Calculated properties

Within r2SCAN, orthorhombic EuB2O4 (space group Aea2) (remark: the magnetic order is undecided) is found to have a net moment of 1.00 μB/atom. tetragonal Ac2O2(NO3)I (space group P4bm) was studied in HSE06, where its theoretical band gap equals 3.41 eV. Within r2SCAN, TeO3 (space group Pnma) is found to have a volume of 11.8 Å³/atom. Experimentally, TeO3 (R-3c) has a volume of 11.27 Å³/atom (diffraction). tetragonal BaPb2IF5 (space group P4/nmm) was studied in r2SCAN+rVV10, where its net moment equals 0.00 μB/atom. Ge3VO8 (space group Cmmm) was studied in r2SCAN, where its largest atomic moment equals 0.81 μB, its magnetisation equals 0.00 T and its lead of parallel spins over the best other order equals -5.6 meV per magnetic atom. Within r2SCAN linear response, mean field, monoclinic RbCoF4 (space group P21/c) (transition: Néel) is found to have a mean-field Néel temperature by linear response of 377 K. Within r2SCAN+U, Nd2CoMnO6 (space group P21/c) (remark: 4f levels left out) is found to have a theoretical least direct gap of 2.10 eV. orthorhombic BaPdIn2 (space group Cmcm) was studied in r2SCAN, where its density equals 7.19 g/cm³, its cohesive energy equals 3.42 eV/atom and its states at Fermi level equals 0.43 per eV per atom. hexagonal TiPtAl (space group P63/mmc) was studied in r2SCAN, where its volume equals 15.3 Å³/atom. tetragonal Pb2FeReO6 (space group I4/mmm) was studied in r2SCAN+U, where its energy of formation equals -1.56 eV/atom. Within r2SCAN+rVV10, orthorhombic U3ON2S3 (space group Pmmn) is found to have a density of 9.89 g/cm³, an energy above competing phases of 4 meV/atom, a cohesive energy of 6.52 eV/atom and a states at Fermi level of 0.22 per eV per atom. Within r2SCAN, trigonal Cs2SiF6 (space group P-3m1) is found to have a volume of 18.8 Å³/atom. In the lab, Cs2SiF6 (Fm-3m) shows a volume of 19.52 Å³/atom (diffraction). Within r2SCAN, orthorhombic ZrMnGe (space group Pnma) is found to have a largest atomic moment of 3.46 μB, a magnetisation of 0.00 T, a size of the spin polarisation at Fermi level of 0.0 % and a lead of parallel spins over the best other order of -47 meV per magnetic atom. Within r2SCAN, ScMnNi4 (space group P63mc) is found to have an energy of formation of -0.36 eV/atom. Within PBE0, cubic KCaF3 (space group Pm-3m) is found to have a net moment of 0.00 μB/atom. Within r2SCAN, BaNi2AsP (space group P4/nmm) is found to have a net moment of 0.00 μB/atom. trigonal CaEuBe3O5 (space group P3) was studied in the learned potential PET-OMATPES, at its own relaxed structure and not DFT's, where its volume, as a learned potential alone relaxes it equals 11.85 Å³ per atom, its formation energy, as a learned potential alone relaxes it equals -2.959 eV per atom and its energy above rivals, as a learned potential alone relaxes it equals 94 meV per atom. IrPSe (space group P213) was studied in an optimally tuned hybrid (PBE-based, with a spin-orbit correction), where its theoretical excess of the least direct gap over the band gap, by the optimally tuned hybrid equals 0.52 eV. monoclinic SrMnO2 (space group P21/c) was studied in r2SCAN+U, where its energy of formation equals -2.47 eV/atom. Within HSE06, cubic MgIn2S4 (space group Fd-3m) is found to have a theoretical band gap of 2.75 eV. orthorhombic MnFeB (space group Ima2) was studied in r2SCAN, where its volume equals 9.4 Å³/atom. orthorhombic ZrOsP (space group Pnma) was studied in PBE, where its shear modulus equals 115 GPa and its Young's modulus equals 296 GPa. Within r2SCAN, Fe3Ni (space group P4/mmm) is found to have an energy of formation of -0.02 eV/atom. rhombohedral KNaCr2O4 (space group R-3m) was studied in r2SCAN+U, where its largest atomic moment equals 2.46 μB, its magnetisation equals 0.00 T and its lead of parallel spins over the best other order equals -8 meV per magnetic atom.